{"formula": "TaW3NiSi7", "sg": "Pmm2", "xc": "OFR2", "computed band gap [eV]": 0.0}
{"formula": "beta-CuCNS", "sg": "P63mc", "case": "-1.5% uniaxial strain along [11-20]", "xc": "DFT-HSE06", "computed band gap [eV]": 3.4, "measured": "unstrained CuCNS (P63mc): band gap = 3.6 eV"}